| Formula | Symmetry | experiment | Method | Remark | Result |
|---|---|---|---|---|---|
| Sr2BiTaO6 | R-3 | - | r2SCAN+D3(BJ)-ATM | - | hole mass (harmonic mean over directions) 0.472 m_e; highest zone-centre vibration of the computed cell 774.5 cm⁻¹ |
| CuAgGa2S2Se2 | P1, no. 1 | - | mBJ | - | hole mass (harmonic mean over directions) 0.682 m_e |
| CaMg3AsSe2Cl | Immm | - | WC | - | hole mass (harmonic mean over directions) 0.557 m_e |
| MgPb3Sn2Te6 | C2/m, no. 12 | - | r2SCAN+rVV10 | - | hole mass (harmonic mean over directions) 0.126 m_e |
| Y2PdZnO6 | R-3, no. 148 | - | r2SCAN | - | hole mass (harmonic mean over directions) 1.732 m_e; shear modulus (Hill average) 44.39 GPa; Young's modulus (Hill average) 118.9 GPa; elastic constant C11 260.4 GPa; elastic constant C12 159.5 GPa |
| MgZn3SeTe3 | R3m, no. 160 | - | HLE17 | - | hole mass (harmonic mean over directions) 0.349 m_e |
| Mg2Al3InO8 | Cm, no. 8 | - | HSE06 | doubtful | hole mass (harmonic mean over directions) 2.100 m_e |
| BaPdO3 | P63mc, no. 186 | - | MS1 | doubtful | hole mass (harmonic mean over directions) 3.332 m_e |
| Li2Na2SeTe | P4mm, no. 99 | - | MGGAC | doubtful | hole mass (harmonic mean over directions) 0.694 m_e |
| ZnAlPSe | R3m, no. 160 | - | MN15-L | - | hole mass (harmonic mean over directions) 0.379 m_e |
| BaZnOTe | P3m1 | - | LDA | - | hole mass (harmonic mean over directions) 0.270 m_e |
| In2TeS | Pmn21, no. 31 | - | TASK | - | hole mass (harmonic mean over directions) 0.573 m_e |
| MgSiO3 | C2/m, no. 12 | MgSiO3 (Pbca): Poisson's ratio = 0.215 (295 K, Voigt-Reuss-Hill average of measured elastic constants); MgSiO3 (bridgmanite, Pnma): longitudinal speed of sound = 10.94 km/s; MgSiO3 (perovskite, Pnma): shear modulus = 184.2 GPa (298 K, Voigt-Reuss-Hill average); MgSiO3 (phase not stated): Young's modulus = 90 GPa (ceramic) | PBEsol | - | hole mass (harmonic mean over directions) 2.554 m_e; shear modulus (Hill average) 83.97 GPa; Young's modulus (Hill average) 208.2 GPa; Poisson's ratio (Hill average) 0.240; longitudinal speed of sound in a polycrystal 8.597 km/s |
| BaMg3SnN4 | Cm, no. 8 | - | SCAN | doubtful | hole mass (harmonic mean over directions) 1.050 m_e |
| Bi4Se4IBr3 | Cm, no. 8 | - | HSE06+D3(BJ) | - | hole mass (harmonic mean over directions) 1.834 m_e; shear modulus (Hill average) 12.18 GPa; Young's modulus (Hill average) 31.38 GPa; highest zone-centre vibration of the computed cell 188.0 cm⁻¹; energy of mixing from BiSeI and BiSeBr in the P21/m structure 1.704 meV/atom; Poisson's ratio (Hill average) 0.289 |
| MgZn5S2Se4 | Cm | - | TASK | - | hole mass (harmonic mean over directions) 0.485 m_e |
| BaSrAuBi | F-43m, no. 216 | - | EV93 | - | hole mass (harmonic mean over directions) 0.230 m_e |
| TeAsCl | P63mc, no. 186 | - | rVV10 | - | hole mass (harmonic mean over directions) 0.607 m_e; shear modulus (Hill average) 18.40 GPa; Young's modulus (Hill average) 46.75 GPa; elastic constant C11 70.33 GPa; elastic constant C12 24.56 GPa |
| Sr2AlTaO6 | C2/m, no. 12 | - | PBEsol | doubtful | hole mass (harmonic mean over directions) 1.177 m_e |
| Al2B2P3Sb | R3m, no. 160 | - | PBEsol | - | hole mass (harmonic mean over directions) 0.306 m_e; shear modulus (Hill average) 60.25 GPa; Young's modulus (Hill average) 150.2 GPa; elastic constant C11 181.1 GPa; elastic constant C12 50.95 GPa |
| Ba2CaTe3 | P-3m1, no. 164 | - | r2SCAN | - | hole mass (harmonic mean over directions) 0.433 m_e; shear modulus (Hill average) 19.62 GPa; Young's modulus (Hill average) 49.16 GPa; elastic constant C11 56.78 GPa; elastic constant C12 18.39 GPa |
| Al2NP | Pmc21, no. 26 | - | SCAN | - | hole mass (harmonic mean over directions) 0.451 m_e |
| Mg4ZnCdS6 | C2/m | - | r2SCAN | - | hole mass (harmonic mean over directions) 0.805 m_e; shear modulus (Hill average) 47.76 GPa; Young's modulus (Hill average) 120.0 GPa; Poisson's ratio (Hill average) 0.257; longitudinal speed of sound in a polycrystal 6.352 km/s |
| Ba3BeN2O | P4/mmm, no. 123 | - | BLYP | doubtful | hole mass (harmonic mean over directions) 0.751 m_e |
| Mg2Sc3AlO8 | R-3m, no. 166 | - | PBEsol | doubtful | hole mass (harmonic mean over directions) 1.125 m_e |
| AgGaI4 | I-4, no. 82 | - | r2SCAN | doubtful | hole mass (harmonic mean over directions) 1.027 m_e |
| YAlN2 | C2/m, no. 12 | - | r2SCAN | - | hole mass (harmonic mean over directions) 1.050 m_e; shear modulus (Hill average) 62.46 GPa; Young's modulus (Hill average) 161.6 GPa; Poisson's ratio (Hill average) 0.294; longitudinal speed of sound in a polycrystal 7.072 km/s |
| SnSeS4 | P2/m | - | BEEF-vdW | doubtful | hole mass (harmonic mean over directions) 0.762 m_e |
| KLiO2 | P63/mmc, no. 194 | - | r2SCAN | - | hole mass (harmonic mean over directions) 1.698 m_e |
| Cs2NaRhI4Br2 | C2/m, no. 12 | - | r2SCAN | doubtful | hole mass (harmonic mean over directions) 1.328 m_e |
| MgZnGeSe3S | P1 | - | r2SCAN | - | hole mass (harmonic mean over directions) 0.482 m_e; shear modulus (Hill average) 22.31 GPa; Young's modulus (Hill average) 56.34 GPa; highest zone-centre vibration of the computed cell 359.4 cm⁻¹; energy of mixing from MgZnGeS4 and MgZnGeSe4 in the I-4 structure 3.268 meV/atom; Poisson's ratio (Hill average) 0.263 |
| MgBeZnTe3 | P3m1, no. 156 | - | PBEsol | - | hole mass (harmonic mean over directions) 0.285 m_e; shear modulus (Hill average) 19.93 GPa; Young's modulus (Hill average) 52.33 GPa; elastic constant C11 75.68 GPa; elastic constant C12 29.77 GPa |